Simulation summary

## trigonal HfWMoC2N2H2 (P3m1)
r²SCAN+rVV10 results
bulk modulus B0: 137 GPa

## orthorhombic NaAuCl4 (Cmc21)
r²SCAN results
volume: 27 Å^3/atom
measured: NaAuCl4 (P21/c): volume 26.29 Å³/atom (diffraction)

## monoclinic KZr2Se4 (P21/m)
r²SCAN+rVV10 results
elastic shear modulus: 20 GPa
Young's modulus E: 50 GPa

## rhombohedral Bi2S3 (R-3m)
r²SCAN+rVV10 results
elastic shear modulus: 21 GPa
Young's modulus E: 53 GPa
measured: Bi2S3 (Pnma): Young's modulus 41.5 GPa

## monoclinic Ti24S25 (C2)
r²SCAN results
formation energy: -1.6 eV per atom

## monoclinic Sr5LaAlHf3Ge2O18 (P21/m)
r²SCAN results
formation energy: -3.3 eV per atom

## MgZr4O9 (C2/m), (311) surface
r²SCAN results
surface energy: 1.1 J/m²

## LaRuGe (I4/mmm), (001) surface
r²SCAN results
surface energy: 0.4 J/m²

## thiospinel CuIr2S4 (Fd-3m)
r²SCAN+rVV10 results
bulk modulus B0: 131 GPa

## orthorhombic Ti3Nb7B20 (Pmmm)
r²SCAN results
computed bandgap: 0.0 eV

## tetragonal Y4GaZrS4 (I4/m)
PBEsol results
volume: 20 Å^3/atom

## tetragonal ZnIn2GeP4(1 0 2) slab (I-42m)
r²SCAN+rVV10 results
surface energy: 0.9 J/m²

## cubic IrCu (Fd-3m)
r²SCAN results
volume: 13 Å^3/atom

## orthorhombic CaTi4Sn3O12 (Pmmn)
r²SCAN results
volume: 14 Å^3/atom

## rhombohedral Pt3Ga2Te2(10-14) slab (R-3m)
PBEsol results
remark: perhaps lowered by a distortion
surface energy: 0.6 J/m²

## monoclinic La4Pd2ThTe8 (P21)
r²SCAN+rVV10 results
formation energy: -1.6 eV per atom

## cubic Rb3Zn4InF12 (Im-3m)
r²SCAN+rVV10 results
net spin moment: 0.0 μB per atom

## Na2Ba4(O2)5 (C2/m), (10-1) surface
r²SCAN results
surface energy: 0.5 J/m²

## orthorhombic Rb2Ba4Sr2Ti7O20Cl2(1 0 0) slab (Fmm2)
r²SCAN+rVV10 results
ionization energy: 6.4 eV

## Mg2Pt4Si (P4/mmm)
r²SCAN results
elastic shear modulus: 70 GPa
Young's modulus E: 186 GPa

## tetragonal Th2Co2In (P4/mbm)
PBEsol results
computed bandgap: 0.0 eV

## trigonal Ba8Ta14WTcO48 (P312)
r²SCAN results
computed bandgap: 2.0 eV

## tetragonal PbCdI4(1 0 5) slab (I41/a)
r²SCAN+rVV10 results
remark: perhaps lowered by a distortion
surface energy: 0.2 J/m²

## tetragonal BaPdSnS4 (I4/mcm)
r²SCAN results
mass density: 4.26 g/cm³
E_hull (compound itself excluded from the hull): -5 meV/atom
cohesion energy: 4.12 eV per atom

## triclinic Zn3Be8GaTe12 (P1)
r²SCANh results
bandgap calculated with spin–orbit coupling (SOC): 1.20 eV
mass density: 5.26 g/cm³
E_hull (compound itself excluded from the hull): 60 meV/atom

## rhombohedral Zr2Au2N (R-3m)
r²SCAN results
formation energy: -1.0 eV per atom

## tetragonal Hf4TaGe3 (I4/mcm)
PBEsol results
mass density: 12.88 g/cm³
E_hull (compound itself excluded from the hull): 35 meV/atom
density of states at the Fermi level: 0.57 per eV per atom

## tetragonal Zn2OSe (I-42d)
r²SCAN results
bulk modulus B0: 98 GPa

## monoclinic Ni3Cd2Sn(0 0 1) slab (Cm)
RPBE results
remark: relaxed again to a volume 9% larger than its try's
RPBE adsorption energy of H: -0.02 eV

## rhombohedral Mg2TiSnO6 (R-3)
r²SCAN results
elastic shear modulus: 89 GPa
Young's modulus E: 227 GPa

## orthorhombic MnAuHg (Amm2)
r²SCAN results
formation energy: -0.1 eV per atom

## triclinic V6CN (P1)
r²SCAN results
net spin moment: 0.0 μB per atom